First-principles data

- Fe5AlH4 (P-3m1): r²SCAN volume 8.0 Å³ per atom
- SeSiTe (P21/c, No. 14): r2SCAN+rVV10 formation energy -0.28 eV atom⁻¹
- Sn5Si (P-1): r²SCAN volume 32.8 Å³ per atom
- HgMn2Sn (C2/m, No. 12): r2SCAN+rVV10 site magnetic moment (max.) 4.11 Bohr magnetons, magnetic polarization J 0.00 T, spin polarization ratio at the Fermi energy (absolute value) 0.00 %, energetic preference for ferromagnetism over the lowest-lying alternative ordering -78 meV per magnetic atom
- Gd2MgO4 (Pnma): r²SCAN ρ 6.47 g/cc, formation energy ΔE_cp relative to the most competing phases 100 meV per atom, cohesive energy E_c 6.42 eV atom⁻¹
- Fe2Nb4O13 (Cmmm, No. 65): HSE theoretical smallest direct band-gap energy E_g,dir 1.77 eV
- Os6B5 (P63/mmc), no spin: r²SCAN volume 10.7 Å³ per atom
- Ge2SeS (Pmc21): HSE theoretical smallest direct band-gap energy E_g,dir 1.70 eV, theoretical band gap including spin-orbit coupling 1.37 eV [measured: Ge2SeS (alloy, Pnma): smallest direct gap 1.38 eV (polarised absorption and photoreflectance), band gap 1.38 eV (polarised absorption and photoreflectance)]
- CuLi2N2NiSr (I-4m2, No. 119): GGA-PBEsol theoretical band gap 0.00 eV
- MgSc4Si2 (P4/mmm, No. 123): r²SCAN theoretical band gap 0.00 eV
- O4Pd2Sc (I41/a, No. 88): r²SCAN volume 10.8 Å³ per atom
- BiFe3O6 (C2/c, No. 15): r2SCAN+U+rVV10 formation energy -1.58 eV atom⁻¹
- Sn4Si (P2/m): r²SCAN magnetic moment 0.00 Bohr magnetons per atom
- V2MoSe6 (P3m1): r2SCAN+rVV10 (remark: the magnetic order is undecided) magnetic moment 0.00 Bohr magnetons per atom
- Hf3MgN5Na (Cm, No. 8): r²SCAN bulk modulus B_0 189 GPa
- ordered Ga0.5Al0.5O (R-3m, No. 166): r²SCAN magnetic moment 0.00 Bohr magnetons per atom
- As4Ge2MgZn (I-4, No. 82), light: sun, lifetime: 1, gap: HSE06, bands: semilocal: HSE06, with r2SCAN's spin-orbit correction theoretical cell absorber E_g 1.15 eV
- NiS5Si2 (P21, No. 4): r2SCAN+rVV10 ρ 2.92 g/cc, formation energy ΔE_cp relative to the most competing phases 59 meV per atom, cohesive energy E_c 4.38 eV atom⁻¹
- Co3RhSi2 (Pmn21, No. 31): r²SCAN ρ 8.25 g/cc, formation energy ΔE_cp relative to the most competing phases 12 meV per atom, cohesive energy E_c 5.27 eV atom⁻¹, DOS at the Fermi level 0.42 per eV per atom
- B6OS6 (P-3m1, No. 164): r2SCAN+rVV10 volume 13.5 Å³ per atom
- Mn3PtS6 (C2/m, No. 12): r²SCAN magnetic moment 0.00 Bohr magnetons per atom
- B4Cr5 (P-4m2, No. 115): r²SCAN volume 8.7 Å³ per atom
- Au3SbSe4 (P21/m): r2SCAN+rVV10 formation energy -0.05 eV atom⁻¹
- CrSnF7 (C2221): r2SCAN+U+rVV10 ρ 4.66 g/cc, formation energy ΔE_cp relative to the most competing phases 23 meV per atom